{"formula": "ScPb2TaSe6", "sg": "Fm-3m", "xc": "GGA-PBEsol", "cell volume per atom [Å^3/atom]": 25.9}
{"formula": "PbCa3", "sg": "Pm-3m, cubic", "xc": "GGA-PBEsol", "cell volume per atom [Å^3/atom]": 31.1}
{"formula": "GeSiC2", "sg": "P-6m2", "case": "+1% uniaxial strain along [0001]", "xc": "PBEsol+D3(BJ)-ATM", "cell volume per atom [Å^3/atom]": 14.0}
{"formula": "AlGa2Sb3", "sg": "P3m1, trigonal", "xc": "PET-MAD-S 1.6 (machine-learned potential)", "cell volume per atom [Å^3/atom]": 29.1}
{"formula": "Sr2IrO4", "sg": "I4/mmm", "xc": "PET-MAD-S 1.6 (machine-learned potential)", "cell volume per atom [Å^3/atom]": 13.8, "measured": "Sr2IrO4 (I41/acd): volume 13.89 Å³/atom (diffraction)"}
{"formula": "Ag3Co3Sn2", "sg": "Pm", "xc": "GGA-PBEsol", "cell volume per atom [Å^3/atom]": 15.2}
{"formula": "SnZr2Pb3O9", "sg": "P4/mmm, tetragonal", "case": "at 4 GPa", "xc": "r²SCAN", "cell volume per atom [Å^3/atom]": 13.8}
{"formula": "indium niobate", "sg": "Cmmm, orthorhombic", "xc": "GGA-PBEsol", "cell volume per atom [Å^3/atom]": 12.3, "measured": "InNbO4 (P2/c): volume 11.96 Å³/atom (diffraction)"}
{"formula": "Co3VYC", "sg": "P6/mmm, hexagonal", "xc": "GGA-PBE", "cell volume per atom [Å^3/atom]": 12.4}
{"formula": "lithium indium oxide", "sg": "P4/mmm, tetragonal", "xc": "GGA-PBEsol", "cell volume per atom [Å^3/atom]": 10.4}
{"formula": "ordered Pd3Ga0.5Al0.5", "sg": "P4/mmm, tetragonal", "case": "at 1.5 GPa", "xc": "GGA-PBEsol", "cell volume per atom [Å^3/atom]": 14.2}
{"formula": "Ti2PbCaO6", "sg": "P4mm, tetragonal", "xc": "GGA-PBEsol", "cell volume per atom [Å^3/atom]": 12.0}
{"formula": "PtCo4Fe3", "sg": "Cmmm, orthorhombic", "case": "-2.4% uniaxial strain along [001]", "xc": "EAM (force field)", "remark": "doubtful: it relaxed to a cell whose proportions differ from the given one's by over 8%", "cell volume per atom [Å^3/atom]": 11.3}
{"formula": "CdZnHg3SeTe4", "sg": "Cm, monoclinic", "case": "+0.8% biaxial strain in the (010) plane", "xc": "AM05", "cell volume per atom [Å^3/atom]": 33.0}
{"formula": "WMoN2", "sg": "P-6m2", "xc": "LDA", "cell volume per atom [Å^3/atom]": 9.8}
{"formula": "ZnGa2As2", "sg": "Cmmm", "xc": "LDA", "cell volume per atom [Å^3/atom]": 18.0}